Simulation summary

At the HSE06 level, F substituting for Cl (2-fold site) in K2PuCl6 (C2/m) (1 in 24) (remark: doubtful) shows a calculated max. energy gap near E_F of 3.269 eV and a calculated ε(lowest unoccupied) − ε(highest occupied) of 3.269 eV. At the WC level, a Ge dopant on an As site in B3As2Sb (I-4m2) (substitution level 1/10) shows a calculated max. energy gap near E_F of 0.727 eV and a calculated ε(lowest unoccupied) − ε(highest occupied) of 0.000 eV. At the PBEsol level, neutral Si on the Cu site in Cu2HgSiS2Se2 (C2) (32-atom simulation cell) shows a calculated max. energy gap near E_F of 0.377 eV and a calculated ε(lowest unoccupied) − ε(highest occupied) of 0.000 eV. At the HSE06 level, neutral Ge on the Si site (site 4 of 5) in GeSi11 (P31m) (36-atom simulation cell) shows a calculated max. energy gap near E_F of 0.957 eV and a calculated ε(lowest unoccupied) − ε(highest occupied) of 0.957 eV. According to HSE06, a Ti dopant on a Bi site in orthorhombic bismuth metasilicate (Cmc2_1) (substitution level 1/8) has a calculated max. energy gap near E_F of 2.361 eV, a calculated ε(lowest unoccupied) − ε(highest occupied) of 2.361 eV, a M_tot per cell of 1 μB and a largest atomic spin magnetic moment of 0.751 μB. According to HSE06, a neutral Al vacancy defect (next to 2 P and 2 Sb) in ordered AlP0.2Sb0.8 (Imm2) (70-atom simulation cell) has a calculated max. energy gap near E_F of 0.864 eV and a calculated ε(lowest unoccupied) − ε(highest occupied) of 0.000 eV. According to HISS, NaCuS (P6_3/mmc) has a calculated max. energy gap near E_F of 2.075 eV and a calculated ε(lowest unoccupied) − ε(highest occupied) of 2.075 eV. In the lab, CdTe (P63mc) shows a band gap of 1.47 eV (film, UV-Vis absorption). According to HLE16, an Ir dopant on a Cd site in wurtzite cadmium(II) telluride (P6_3mc) (substitution level 1/18) has a calculated max. energy gap near E_F of 0.813 eV and a calculated ε(lowest unoccupied) − ε(highest occupied) of 0.813 eV. According to HSE06, Cd4ZnSSe4 (R3m) has a calculated max. energy gap near E_F of 1.601 eV and a calculated ε(lowest unoccupied) − ε(highest occupied) of 1.601 eV. At the HSE06 level, YCd2BiO6 (R3) (remark: doubtful) shows a calculated max. energy gap near E_F of 2.592 eV. At the HSE06 level, Au substituting for Zn in ZnN6 (C2) (25% Au) shows a calculated max. energy gap near E_F of 2.342 eV, a calculated ε(lowest unoccupied) − ε(highest occupied) of 1.304 eV, a M_tot per cell of 1 μB and a largest atomic spin magnetic moment of 0.431 μB. At the r2SCAN+rVV10 level, In substituting for Mg in MgAuF5 (P-1) (1 in 4) (remark: doubtful) shows a calculated max. energy gap near E_F of 1.707 eV. At the r2SCAN0 level, a Hf dopant on a Ba site in Ba2LaTaO6 (R-3) (dopant: Hf, 12.5%) shows a calculated max. energy gap near E_F of 4.165 eV and a calculated ε(lowest unoccupied) − ε(highest occupied) of 2.081 eV. At the HSE06 level, a Co dopant on a Cr site in NaCrSe2 (P-3m1) (substitution level 1/9) shows a calculated max. energy gap near E_F of 1.327 eV, a calculated ε(lowest unoccupied) − ε(highest occupied) of 1.327 eV, a M_tot per cell of 24 μB and a largest atomic spin magnetic moment of 3.154 μB. In the lab, undoped Y3Sc2Al3O12 (garnet, Ia-3d) shows a band gap of 6.0 eV (298 K). According to HSE06, neutral Sc on the Y site in YSAG (yttrium scandium aluminium garnet) (80-atom simulation cell) has a calculated max. energy gap near E_F of 5.956 eV and a calculated ε(lowest unoccupied) − ε(highest occupied) of 5.956 eV. As measured, undoped CdAs2 (I4122) has a band gap of 1.0 eV (approximate value, crystalline). According to PBEsol, a Cu dopant on an As site in cadmium diarsenide (I4_122) (substitution level 1/16) has a calculated max. energy gap near E_F of 0.403 eV and a calculated ε(lowest unoccupied) − ε(highest occupied) of 0.403 eV. According to EV93, a neutral O vacancy (5-fold site) in MgLa2TiO6 (C2/m) (30-atom cell) has a calculated max. energy gap near E_F of 2.510 eV and a calculated ε(lowest unoccupied) − ε(highest occupied) of 0.653 eV. At the HSE06 level, neutral Te on the Se site in a sheet of Pt3TeS4Se (36-atom simulation cell) shows a calculated max. energy gap near E_F of 2.095 eV and a calculated ε(lowest unoccupied) − ε(highest occupied) of 2.095 eV. According to HSE06, Cs2PoCl2Br4 (I4/mmm) has a calculated max. energy gap near E_F of 3.580 eV and a calculated ε(lowest unoccupied) − ε(highest occupied) of 3.580 eV. At the DD-PBE0 level, a neutral S vacancy defect (next to 1 Cd and 3 Zn) in CdZn2S3 (Imm2) (30-atom simulation cell) shows a calculated max. energy gap near E_F of 2.973 eV and a calculated ε(lowest unoccupied) − ε(highest occupied) of 2.973 eV. According to optB86b-vdW, a Cd dopant on an Ag site in KAgC2 (P4/mmm) (substitution level 1/8) has a calculated max. energy gap near E_F of 2.078 eV and a calculated ε(lowest unoccupied) − ε(highest occupied) of 0.000 eV. At the HSE06 level, a B dopant on a C site in magnesium carbodiimide (P6_3/mmc) (dopant: B, 5.56%) shows a calculated max. energy gap near E_F of 4.772 eV and a calculated ε(lowest unoccupied) − ε(highest occupied) of 0.000 eV. According to PBEsol, a Nb dopant on a W site (site 2 of 2) in ordered W0.75Mo0.25O3 (Pmm2) (substitution level 1/6) has a calculated max. energy gap near E_F of 0.611 eV and a calculated ε(lowest unoccupied) − ε(highest occupied) of 0.000 eV. At the HSE06 level, a Ga dopant on an In site (site 1 of 7) in In7As2Sb5 (P1) (substitution level 1/14) shows a calculated max. energy gap near E_F of 0.259 eV and a calculated ε(lowest unoccupied) − ε(highest occupied) of 0.259 eV. According to r2SCAN+D3(BJ), stillwellite-type LaBSiO5 (P3_1) has a calculated max. energy gap near E_F of 5.086 eV and a calculated ε(lowest unoccupied) − ε(highest occupied) of 5.086 eV. At the HSE06 level, a neutral S vacancy defect (site 1 of 2) in ordered ZnS0.75Te0.25 (P-4m2) (32-atom simulation cell) shows a calculated max. energy gap near E_F of 1.762 eV and a calculated ε(lowest unoccupied) − ε(highest occupied) of 1.762 eV. At the r2SCAN+D4 level, AlB5N6 (C2) shows a calculated max. energy gap near E_F of 4.254 eV and a calculated ε(lowest unoccupied) − ε(highest occupied) of 4.254 eV. At the HSEsol level, a neutral O vacancy defect (site 2 of 3) in double perovskite LiLa2ReO6 (40-atom simulation cell) shows a calculated max. energy gap near E_F of 1.091 eV, a calculated ε(lowest unoccupied) − ε(highest occupied) of 1.091 eV, a M_tot per cell of 10 μB and a largest atomic spin magnetic moment of 1.625 μB. At the HSE06 level, a F dopant on an O site in Rb2PdO2 (Immm) (substitution level 1/14) shows a calculated max. energy gap near E_F of 2.486 eV, a calculated ε(lowest unoccupied) − ε(highest occupied) of 2.486 eV, a M_tot per cell of 1 μB and a largest atomic spin magnetic moment of 0.658 μB. At the LDA level, a freestanding sheet of Ga6Te4SeS shows a calculated max. energy gap near E_F of 1.482 eV and a calculated ε(lowest unoccupied) − ε(highest occupied) of 1.482 eV. Measurements on TiS3 (P21/m) find a band gap of 1.07 eV (optical absorption). According to DSH, titanium trisulphide (P2_1/m) has a calculated max. energy gap near E_F of 1.236 eV and a calculated ε(lowest unoccupied) − ε(highest occupied) of 1.236 eV. According to HISS, a neutral N vacancy defect in a sheet of CuC3NH4I (40-atom simulation cell) has a calculated max. energy gap near E_F of 1.390 eV, a calculated ε(lowest unoccupied) − ε(highest occupied) of 1.089 eV, a M_tot per cell of 1 μB and a largest atomic spin magnetic moment of 0.200 μB.